compound & symmetry & theory & remark & result & experiment \\
\hline
Ge$_{3}$CoAs$_{3}$ & P2$_{1}$ & GGA-PBE & - & formation energy -0.12 eV/atom & - \\
lutetium sesquioxide & P6/mmm & revPBE & - & cell volume per atom 18.5 Å³/atom & Lu2O3 (I213): volume 13.94 Å³/atom (diffraction) \\
SbGaPAs & Pmm2 & GGA-PBEsol & - & electronic density of states near the Fermi level (within about 0.2 eV) 0.467 states/eV per atom; Fermi-surface average of v$_{F}$ 5.524 10⁵ m/s & - \\
M-type lutetium orthotantalate & C2/c & GGA-PBEsol & doubtful: it includes the strain energy of another functional's geometry & formation energy -3.36 eV/atom & - \\